{"compound": "Au1 I1 Te1", "space_group": "P2_1/c", "experiment": "optical gap = 0.9 eV (approximate value, spectral reflectance)", "method": "PBE0", "calculated smallest direct gap [eV]": 2.29}
{"compound": "I3 Pb1 Tl1", "space_group": "Cmcm", "method": "r2SCAN+rVV10, corrected for spin-orbit coupling", "heat of formation [eV/atom]": -0.65}
{"compound": "KBO2", "space_group": "R-3c", "experiment": "a = 12.76, c = 7.34 Å (diffraction)", "method": "PBEsol", "a [angstrom]": 12.719, "unit-cell parameter c [angstrom]": 7.263}
{"compound": "In1 O3 Y1", "space_group": "P6_3cm", "method": "revPBE+D3", "remark": "of the electrons alone, at long wavelengths", "refractive index (RI)": 2.10, "refractive index anisotropy (Δn)": 0.0437}
{"compound": "O2 Ru1", "space_group": "P4_2/mnm", "experiment": "volume = 10.45 Å³/atom (diffraction)", "method": "LAK", "volume per atom [Å^3/atom]": 10.9}
{"compound": "B4 Mn1", "space_group": "P2_1/c", "method": "MS2", "heat of formation [eV/atom]": -0.23}
{"compound": "uvarovite garnet Ca3Cr2Si3O12", "method": "LDA", "spin moment at the Cr site [μ_B]": 2.31}
{"compound": "delta-CsPbI3", "space_group": "Pnma", "method": "HSE06+D3", "calculated energy gap [eV]": 3.18}
{"compound": "B1 AgF", "experiment": "a = 4.93 Å (NaCl type)", "method": "revTPSS", "a [angstrom]": 4.911}
{"compound": "Cl4 O1 W1", "space_group": "I4", "method": "revPBE+D3", "remark": "D3 may have made this false", "highest vibrational frequency at Γ including longitudinal-transverse optical splitting [cm^-1]": 892}
{"compound": "Ag1 Cs2 S4 V1", "space_group": "Fddd", "system": "on the r2SCAN+rVV10 structure", "method": "G0W0 from r2SCAN, plus r2SCAN's shift by spin-orbit coupling", "calculated energy gap [eV]": 2.89}
{"compound": "orthorhombic SrH2", "experiment": "a = 6.361, b = 3.857, c = 7.303 Å (293 K, diffraction, on the paper's own axes)", "method": "B3LYP", "a [angstrom]": 6.423, "b-axis lattice constant [angstrom]": 3.868, "unit-cell parameter c [angstrom]": 7.360}
{"compound": "tetragonal CsPb2Br5", "method": "optB86b-vdW", "elastic stiffness coefficient c33 [GPa]": 19.9, "elastic stiffness coefficient c44 [GPa]": 11.0, "elastic stiffness coefficient c66 [GPa]": 17.7}
{"compound": "Mo2 N1", "space_group": "I4_1/amd", "experiment": "volume = 11.76 Å³/atom (diffraction)", "method": "vdW-DF-cx", "volume per atom [Å^3/atom]": 11.8}
{"compound": "α-B6O", "experiment": "a = 5.385, c = 12.32 Å (rhombohedral, alpha-boron related, hexagonal setting, powder X-ray diffraction)", "method": "AM05", "a [angstrom]": 5.367, "unit-cell parameter c [angstrom]": 12.261}
{"compound": "A15 Nb3Al", "space_group": "Pm-3n", "method": "HSEsol", "spin moment at the Nb site [μ_B]": 0.00}
{"compound": "beta-GeS2", "experiment": "volume = 25.78 Å³/atom (diffraction)", "method": "r2SCANh", "volume per atom [Å^3/atom]": 28.0}
{"compound": "t-Se", "experiment": "volume = 27.10 Å³/atom (diffraction)", "method": "r2SCANh", "volume per atom [Å^3/atom]": 30.0}
{"compound": "hcp Tb", "experiment": "volume = 31.97 Å³/atom (diffraction)", "method": "PBEsol", "volume per atom [Å^3/atom]": 30.5}
{"compound": "zinc-blende ZnSe", "space_group": "F-43m", "experiment": "highest zone-centre phonon = 205 cm⁻¹ (zinc blende, powder, 300 K, Raman scattering)", "method": "PET-OMAD, harmonic, on a structure that the potential relaxed and DFT didn't", "remark": "without LO-TO splitting", "top zone-centre optical mode [cm^-1]": 208}
{"compound": "calciotantite (CaTa4O11)", "system": "on the r2SCAN+rVV10 structure", "method": "r2SCAN", "high-frequency dielectric constant ε∞": 4.74}
{"compound": "Ca2AlNbO6", "space_group": "P21/c", "method": "r2SCAN+rVV10", "heat of formation [eV/atom]": -3.35}
{"compound": "Ba3 Se9 Ta2", "space_group": "P2_1/c", "experiment": "a = 7.358, b = 12.374, c = 17.593 Å (monoclinic Ba3TM2Se9 type, 273 K, single-crystal XRD, on the paper's own axes)", "method": "optB88-vdW", "a [angstrom]": 7.384, "b-axis lattice constant [angstrom]": 12.459, "unit-cell parameter c [angstrom]": 17.679, "angle between the a and c axes [deg]": 97.28}
{"compound": "monoclinic CuMnO2", "method": "r2SCAN+U", "remark": "in its own antiferromagnetic order", "net spin moment [μB/atom]": 0.00}
{"compound": "CsBi3Se5", "space_group": "Pnma", "experiment": "a = 22.74, b = 4.171, c = 12.472 Å (293 K, diffraction, on the paper's own axes)", "method": "HSEsol", "a [angstrom]": 22.648, "b-axis lattice constant [angstrom]": 4.124, "unit-cell parameter c [angstrom]": 12.324}
{"compound": "Na2SO3", "space_group": "P-3", "experiment": "formation enthalpy = -260.6 kcal/mol, or -1.883 eV/atom (hexagonal)", "method": "vdW-DF3-opt2", "heat of formation [eV/atom]": -1.79}
{"compound": "triclinic ZnMoO4", "method": "PBE+U", "a [angstrom]": 7.071, "b-axis lattice constant [angstrom]": 8.500, "unit-cell parameter c [angstrom]": 10.017, "angle between the b and c axes [deg]": 99.06, "angle between the a and c axes [deg]": 106.33, "unit-cell parameter γ [deg]": 102.16}
{"compound": "La1 Ru4 Sb12", "space_group": "Im-3", "experiment": "bulk modulus = 98 GPa", "method": "vdW-DF3-opt2", "bulk modulus B [GPa]": 99}
{"compound": "CdCl2-type NiI2", "space_group": "R-3m", "experiment": "a = 3.91, c = 19.67 Å (C19)", "method": "LDA", "a [angstrom]": 3.804, "unit-cell parameter c [angstrom]": 18.033}
{"compound": "Ce1 Sn3", "space_group": "Pm-3m", "experiment": "formation enthalpy = -49.08 kcal/mol (AuCu3 type, 298 K, DTA)", "method": "vdW-DF-cx", "heat of formation [eV/atom]": -0.58}
{"compound": "K2Cd(CN)4", "space_group": "Fd-3m", "method": "r2SCAN+D3", "elastic stiffness coefficient c33 [GPa]": 22.1, "elastic stiffness coefficient c44 [GPa]": 2.1, "elastic stiffness coefficient c66 [GPa]": 2.1}
{"compound": "Se3 Zr1", "space_group": "P2_1/m", "system": "on the r2SCAN+rVV10 structure", "method": "r2SCAN", "remark": "of the electrons alone, at long wavelengths", "refractive index (RI)": 3.05, "refractive index anisotropy (Δn)": 0.822}